DFT results

Formula	Space group	System	Theory	Result	lab value
Pt4GeSi	C2/m	point defect In(Si), sublattice concentration 1/4	DFT-PBE	lattice constant a 7.474 Å; lattice constant b 4.025 Å; lattice constant c 7.477 Å; mean distance from the doped site to its 8 nearest neighbours 2.689 Å; change in volume per atom 3.215 %	-
BaAl2TiO6	R-3	point defect Ni(Al), sublattice concentration 1/8	DFT-PBE	lattice constant a 5.032 Å; lattice constant c 19.01 Å; mean distance from the doped site to its 6 nearest neighbours 1.995 Å; change in volume per atom 0.175 %	-
MnB2	P6/mmm	point defect Ag(Mn), sublattice concentration 1/8	DFT-PBEsol	lattice constant a 3.001 Å; lattice constant c 2.999 Å; mean distance from the doped site to its 12 nearest neighbours 2.354 Å; change in volume per atom 5.050 %	-
calcite-type CrBO3	-	-	DFT (r2SCAN)	lattice constant a 4.587 Å; lattice constant c 14.28 Å	a = 4.573, c = 14.23 Å (diffraction)
BiTeCl	P6_3mc	point defect Sb(Te), with 12.5% antimony and +4.5% equibiaxial strain parallel to (0001) in the ordered crystal's frame	PBE+D3(BJ)	lattice constant a 4.435 Å; mean distance from the doped site to its 3 nearest neighbours 3.034 Å	-
InAlAsSb	P3m1	-	DFT (r2SCAN)	lattice constant a 4.329 Å; lattice constant c 21.36 Å	-
cubic BaSnO3	Pm-3m	-	DFT-PBE	lattice constant a 4.179 Å; density 6.918 g/cm³; mean distance to the nearest neighbour 2.263 Å; mean distance from Ba to its 12 nearest neighbours 2.955 Å	a = 4.117 Å (cubic), density 7.24 g/cm³
Ta2VCN2	P3m1	-	DFT-PBE	lattice constant a 2.934 Å; lattice constant c 8.426 Å; density 11.98 g/cm³; mean distance to the nearest neighbour 2.179 Å; mean distance from V to its 6 nearest neighbours 2.151 Å	-
LaCuSbO	P4/nmm	Ge substituting for Sb, 12.5% Ge	DFT-PBE	lattice constant a 4.193 Å; lattice constant c 9.261 Å; mean distance from the doped site to its 4 nearest neighbours 2.414 Å; change in volume per atom -2.447 %	-
BaSrZr2O6	I-42m	Hf substituting for Zr, 1 in 8	DFT (r2SCAN)	lattice constant a 5.847 Å; lattice constant c 8.400 Å; mean distance from the doped site to its 6 nearest neighbours 2.089 Å; change in volume per atom -0.204 %	-
Hf3ZrO8	Pmm2	-	DFT-PBE	lattice constant a 3.598 Å; lattice constant b 7.193 Å; lattice constant c 5.241 Å	-
TaWS2Se2	P-6m2	-	r2SCAN+D3(BJ)	lattice constant a 3.311 Å; lattice constant c 12.60 Å	-